tetragonal Pb2TiZrO6 in P4/mmm, tetragonal; MACE-MPA-0 (machine-learned potential); V/N: 13.8 Å³ per atom
trigonal Ga2NI in P3m1, trigonal; DFT (LDA); D(E) averaged from about 0.4 eV below to about 0.4 eV above EF: 0.300 states/eV per atom
orthorhombic Si5CGe4 in Imm2, orthorhombic; DFT (LDA); bulk modulus: 99 GPa
orthorhombic HfNb3O8 in Immm, orthorhombic; DFT (PBE) (remark: doubtful: it includes the strain energy of another functional's geometry); E_f: -2.69 eV per atom
rhombohedral CoNi3Si8 in R-3m, rhombohedral, [100] axis strained uniaxially by -2%; GFN1-xTB (tight binding); V/N: 14.5 Å³ per atom
L10 NiZn; DFT (PBEsol); D(E) averaged from about 0.2 eV below to about 0.2 eV above EF: 0.297 states/eV per atom
Hf3ZrO8 in C2/m, -2% biaxial strain in the (001) plane; DFT (PBE) (remark: doubtful); CBM effective mass: 0.75 m_0
cubic cesium sodium indium chloride in Fm-3m, cubic; DFT (PBE); Poisson's ratio from the Hill-averaged bulk and shear moduli: 0.267; longitudinal sound velocity vl (polycrystalline): 3.107 km/s; isotropic aggregate VS: 1.753 km/s; Debye temperature derived from elastic moduli: 184.8 K
monoclinic Si2CO6 in C2, monoclinic, [010] axis strained uniaxially by +1.2%; PBE+D3; harmonic average of the effective mass of holes over crystal directions: 2.688 m_0
cubic perovskite SrNbO3, [001] axis strained uniaxially by -1%; DFT (PBEsol); crystallographic density Dx: 5.884 g/cc; average nearest-neighbour interatomic distance: 2.167 Å; shortest center-to-vertex distance in the Sr coordination polyhedron: 2.830 Å; longest Sr–neighbour distance in the first coordination sphere: 2.847 Å; mean transverse strain ε_trans: 0.212 %
PVO4 in Cmmm, +2.4% biaxial strain in the (001) plane; DFT (PBEsol); longest O–neighbour distance in the first coordination sphere: 1.744 Å; strain perpendicular to the (001) plane: -1.496 %
diamond-cubic germanium; GFN1-xTB (tight binding); bulk modulus: 69 GPa; vs observed: bulk modulus 75 GPa (diamond, single crystal, adiabatic)
monoclinic NbTaV2O8 in Pm, monoclinic, biaxially strained by +0.5% in the (001) plane; DFT (PBE); D(E) averaged from about 0.4 eV below to about 0.4 eV above EF: 0.397 states/eV per atom; spin polarization around the Fermi energy: 75.91 %; largest on-site spin moment: 1.778 μB; E(ε) − E(0): 0.441 meV/atom; half-trace of the in-plane stress tensor (compression negative): 1.290 GPa
La2RuAlO6 in P4/mmm, at 4 GPa; AM05; D(E) averaged from about 0.2 eV below to about 0.2 eV above EF: 0.276 states/eV per atom
monoclinic TiSnS4 in Pc, monoclinic, biaxially strained by +2.4% in the (001) plane; DFT (LDA); V/N: 19.0 Å³ per atom
hexagonal Si3Sb4 in P6_3/m, hexagonal; DFT (PBE); E_f: 0.38 eV per atom
cubic Ni2Hg3Ge in Fd-3m, cubic; DFT (PBE); cell parameter a: 11.77 Å
rhombohedral BiRuO3 in R3m, rhombohedral; DFT (PBEsol); E_f: -0.93 eV per atom
VSe2, sheet; DFT (r2SCAN) (remark: doubtful); magnetic moment per atom: 0.36 Bohr magnetons per atom
tetragonal TiMoCoAu in P4mm, tetragonal, biaxially strained by -1.6% in the (001) plane; DFT (PBE); cell parameter a: 3.116 Å; c: 6.119 Å; crystallographic density Dx: 11.17 g/cc; average nearest-neighbour interatomic distance: 2.614 Å; shortest center-to-vertex distance in the Au coordination polyhedron: 2.735 Å; longest Au–neighbour distance in the first coordination sphere: 3.269 Å
Nb2MoWS8, two-dimensional (2D) nanosheet, biaxially strained in plane by -0.5%; GFN1-xTB (tight binding); D(E) averaged from about 0.2 eV below to about 0.2 eV above EF: 0.733 states/eV per atom; E(ε) − E(0): 0.382 meV/atom; average in-plane stress σ2D (+ tensile, − compressive): -0.497 N/m
cubic perovskite lead metagermanate, [001] axis strained uniaxially by +2%; SCAN; E(ε) − E(0): 3.069 meV/atom; uniaxial stress σ (positive in tension): 4.419 GPa
orthorhombic Ta3Zr3Sb2 in Pmm2, orthorhombic, in the unit cell of Ta3Nb3Sb2; DFT (PBE); average nearest-neighbour interatomic distance: 2.694 Å; avg. NN distance at the Zr site (14 neighbors): 3.083 Å
orthorhombic VIrSi2 in Pmc2_1, orthorhombic, biaxially strained by -1% in the (001) plane; rev-vdW-DF2; D(E) averaged from about 0.2 eV below to about 0.2 eV above EF: 0.502 states/eV per atom
trigonal Ge2Al2Te5 in P-3m1, trigonal, at 1 GPa; rev-vdW-DF2; relative volume variation: -2.499 %
cubic HgFeAl4Se8 in F-43m, cubic; DFT (PBEsol); V/N: 21.7 Å³ per atom
SiGe in P63mc; DFT (PBE) (remark: without LO-TO splitting); maximum zone-center phonon frequency (no LO-TO splitting): 470 1/cm; vs observed: Si0.5Ge0.5 (diamond-type random alloy, Fd-3m): highest zone-centre phonon 490 cm⁻¹ (film, 300 K, Raman scattering)
monoclinic GaAlSb2 in Pm, monoclinic; DFT (PBEsol); CBM effective mass: 0.04 m_0
tetragonal Ga5P2As3 in I-4m2, tetragonal; DFT (LDA); V/N: 21.1 Å³ per atom
cubic zinc(II) selenide; DFT (PBEsol); V/N: 22.4 Å³ per atom; vs observed: volume 22.55 Å³/atom (diffraction)
antiperovskite La3AlC; DFT (PBEsol); D(E) averaged from about 0.2 eV below to about 0.2 eV above EF: 0.803 states/eV per atom
tetragonal CsSnClI2 in P4/mmm, tetragonal, at 4 GPa; MACE-MPA-0 (machine-learned potential); V/N: 38.0 Å³ per atom